tetragonal NaGaZr2O6 (space group P4/mmm) was studied in GGA-PBE, where its computed E_gap equals 0.00 eV. Within GGA-PBEsol, MgZn3S4 (space group P3m1) (+3% biaxial strain in the (0001) plane, other dimensions held) (remark: without LO-TO splitting) is found to have a top zone-centre optical mode of 360 cm⁻¹. cubic Ni2MnHg (space group Fm-3m) (on the lattice of Ni2MnIn) was studied in GGA-PBEsol, where its lowest zone-center optical phonon frequency (negative if imaginary) equals 170.7 cm⁻¹. Within r²SCAN, monoclinic HfSi2Ge3 (space group Cm) is found to have a heat of formation of 0.15 eV atom⁻¹. orthorhombic TaVCSn (space group Pmm2) (at 10 GPa) was studied in GGA-PBE, where its computed E_gap equals 0.00 eV. Within MACE-MPA-0 (machine-learned potential), MgZnO2 (space group P3m1) is found to have a mean atomic volume of 12.3 Å³ per atom. rhombohedral Al4P3As (space group R3m) (-1% uniaxial strain along [11-20]) was studied in GGA-PBEsol (remark: doubtful), where its electron effective mass m* equals 0.32 m0. monoclinic ZrPt3Se8 (space group C2/m) (-3% uniaxial strain along [001]) was studied in PBE+D3(BJ), where its electronic density of states near the Fermi level (within about 0.4 eV) equals 0.247 states/eV per atom, its E(ε) − E(0) equals 4.611 meV atom⁻¹ and its stress along the uniaxial loading direction (positive for tension) equals -2.324 GPa. rhombohedral In4Ga3P5As2 (space group R3m) was studied in PET-OMAD-S (machine-learned potential), where its bulk modulus B_0 equals 65 GPa. Within GGA-PBEsol, rhombohedral TiWVC2 (space group R3m) (+2.4% biaxial strain in the (0001) plane) is found to have an electronic density of states near the Fermi level (within about 0.2 eV) of 0.410 states/eV per atom, an E(ε) − E(0) of 17.85 meV atom⁻¹ and a mean in-plane stress (negative in compression) of 10.66 GPa. Within GGA-PBE, α-quartz GeO2 is found to have a lattice parameter along the a axis of 5.089 Å, a cell parameter along the c axis of 5.766 Å, a density ρ of 4.031 g cm⁻³ and a shortest Ge–X distance (X any atom) of 1.766 Å. When it is measured, a = 4.987, c = 5.652 Å (α-quartz type, 299 K) and the density is 4.23 g/cm³ (trigonal, C8 type). zinc-blende CdS (space group F-43m) (+3% biaxial strain in the (001) plane) was studied in PBE+D4 (remark: doubtful), where its mean electronic dielectric constant ε_∞ equals 6.343 and its orientationally averaged refractive index in the long-wavelength limit equals 2.518. Experimentally, unstrained CdS (hawleyite, F-43m) has a refractive index of 2.5 (at 589 nm). Experimentally, unstrained CdS (zincblende, F-43m) has an electronic permittivity of 5.27. Within GGA-PBEsol, cubic Mo (space group Im-3m) is found to have a bulk modulus B_0 of 278 GPa. In the lab, it shows a bulk modulus of 272.5 GPa (298 K, isothermal). Within GFN1-xTB (tight binding), rhombohedral GeSi3 (space group R3m) (at 4 GPa) is found to have a mean atomic volume of 21.6 Å³ per atom. tetragonal TlRbPb2I6 (space group P4/mmm) was studied in r²SCAN, where its electron effective mass m* equals 0.18 m0. Within r²SCAN, orthorhombic ZrHfO4 (space group Pnc2) is found to have a heat of formation of -3.75 eV atom⁻¹. Within SevenNet-l3i5 (machine-learned potential), orthorhombic Ni8As6BiSb (space group Fmm2) (-3% uniaxial strain along [001]) is found to have an E(ε) − E(0) of 3.317 meV atom⁻¹ and a stress along the uniaxial loading direction (positive for tension) of -2.298 GPa. monoclinic GaTaCl8 (space group P2) was studied in LAK (remark: doubtful), where its harmonic average of the effective mass of holes over crystal directions equals 4.149 m0. monoclinic AlIn3PAs3 (space group Pm) (at 1.5 GPa) was studied in LAK, where its electron effective mass m* equals 0.09 m0. Within MACE-MPA-0 (machine-learned potential), orthorhombic Al3InN4 (space group Pmmm) is found to have a mean atomic volume of 9.7 Å³ per atom. monoclinic InAl3AsSb3 (space group Cm) was studied in SCAN, where its harmonic average of the effective mass of holes over crystal directions equals 0.151 m0. Within GGA-PBE, rhombohedral CaAgScN2 (space group R3m) (on the lattice of CaTlScN2) is found to have an electronic density of states near the Fermi level (within about 0.2 eV) of 0.499 states/eV per atom. Within PET-MAD-S 1.6 (machine-learned potential), orthorhombic HfSnO4 (space group Pmma) is found to have a mean atomic volume of 20.3 Å³ per atom. Within HSE06@PBE, rhombohedral LiInO2 (space group R-3m) (+1.5% uniaxial strain along [0001], other dimensions held) is found to have a computed minimum direct band gap of 3.926 eV. orthorhombic Sn2NTe (space group Pmm2) was studied in DFT-LDA, where its heat of formation equals 0.23 eV atom⁻¹. Within GGA-PBE, fluorite-type CrH2 (remark: not the ground state) is found to have a bulk modulus B_0 of 171 GPa. Within r²SCAN, orthorhombic MoAg (space group Cmmm) is found to have an electronic density of states near the Fermi level (within about 0.2 eV) of 0.657 states/eV per atom and an avg. Fermi velocity v_F of 5.770 10⁵ m/s. Within GGA-PBEsol, NaCl-type NbC (on the lattice of NbN) is found to have an average nearest-neighbor distance of 2.186 Å and an average distance from the C site to its 6 nearest neighbors of 2.186 Å. hexagonal Ge3Si (space group P-6m2) (-2% uniaxial strain along [0001]) was studied in PET-OMAD-S (machine-learned potential), where its mean atomic volume equals 21.7 Å³ per atom. zinc-blende BP (-3% uniaxial strain along [110]) was studied in CHGNet 0.3.0 (machine-learned potential) (remark: without LO-TO splitting), where its top zone-centre optical mode equals 598 cm⁻¹. Experimentally, unstrained BP (zinc blende, F-43m) has a highest zone-centre phonon of 794 cm⁻¹ (300 K, Raman scattering). Within SCAN, TiV2NbO8 (space group Cmmm) is found to have a net magnetic moment μ of 0.25 μB/atom. W3TlO9 (space group P6mm) was studied in GGA-PBEsol, where its electronic density of states near the Fermi level (within about 0.4 eV) equals 0.143 states/eV per atom.